DFT results

We ran rev-vdW-DF2 on InGaS₂ (#187) and found that its volume per atom is 24.0 A^3/atom.
When B2 VRu (Pm-3m) is calculated with r2SCAN, the volume per atom is 13.5 A^3/atom. Experimentally, it has a volume of 13.50 Å³/atom (diffraction).
When NbSiC₂ (#156) is calculated with r2SCAN, the volume per atom is 12.3 A^3/atom.
When WP (I41md) is calculated with PBEsol, the volume per atom is 14.3 A^3/atom. When WP (Pnma) is measured, the volume is 14.39 Å³/atom (diffraction).
We ran PET-OMat-S (machine-learned potential) on ZrNb3Si4 (Pmm2) and found that its volume per atom is 16.7 A^3/atom.
We ran AM05 on ScAl4BN6 (P3m1) and found that its volume per atom is 10.3 A^3/atom.
When TiSiC₂ (#8) is calculated with PET-OMAD-S (machine-learned potential), the volume per atom is 11.6 A^3/atom.
When Tl₂Ga₂SeTe₃ (#42) is calculated with PBE, the volume per atom is 31.3 A^3/atom.
We ran PBE+D3 on AlBAs₂ (#156) and found that its volume per atom is 18.4 A^3/atom.
We ran r2SCAN+rVV10 on Ga₂AlSbAs₂ (#6) and found that its volume per atom is 24.5 A^3/atom.
When hexagonal diamond Si (#194) (uniaxial strain ε = -0.5% along [11̄00]) is calculated with LDA, the volume per atom is 19.5 A^3/atom. When unstrained Si (Fd-3m) is measured, the volume is 20.02 Å³/atom (298 K, diffraction).
We ran MACE-MPA-0 (machine-learned potential) on CrMoN₂ (#164) (at a pressure of 8 GPa) and found that its volume per atom is 9.1 A^3/atom.
We ran PBE on TiNbN₂ (#123) (uniaxial strain ε = -0.5% along [110]) and found that its volume per atom is 10.2 A^3/atom.
When TiNb₄VN₆ (#25) (at a pressure of 4 GPa) is calculated with r2SCAN, the volume per atom is 10.1 A^3/atom.
When IrPt5GeSi5 (Pm) is calculated with PBE, the volume per atom is 14.9 A^3/atom.
When SnGe₃Si₂N₈ (#6) (+3.6% biaxial strain parallel to (001)) is calculated with r2SCAN, the volume per atom is 12.8 A^3/atom.
We ran r2SCAN on La₃Sc (#44) (uniaxial strain ε = -2.4% along [010]) and found that its volume per atom is 34.0 A^3/atom.
When InHF₂ (#123) (-2.4% biaxial strain parallel to (001)) is calculated with PBEsol+D3(BJ), the volume per atom is 15.4 A^3/atom.
We ran r2SCAN on HgCdSeTe (#25) and found that its volume per atom is 32.3 A^3/atom.
When YLuTa2O8 (P2) (+2.4% biaxial strain in the (010) plane) is calculated with PBEsol, the volume per atom is 12.2 A^3/atom.
We ran rev-vdW-DF2 on AlSb2AsTe5 (P3m1) and found that its volume per atom is 29.5 A^3/atom.
We ran rev-vdW-DF2 on matlockite-type SrFCl (#129) and found that its volume per atom is 19.7 A^3/atom. When it is measured, the volume is 19.74 Å³/atom (diffraction).
We ran PBEsol on YSc₃AlN₅ (#8) (-0.5% biaxial strain parallel to (010)) and found that its volume per atom is 11.3 A^3/atom.
When body-centered cubic Pd is calculated with EAM (force field), the volume per atom is 15.2 A^3/atom. Measurements on Pd (Fm-3m) find a volume of 14.71 Å³/atom (diffraction).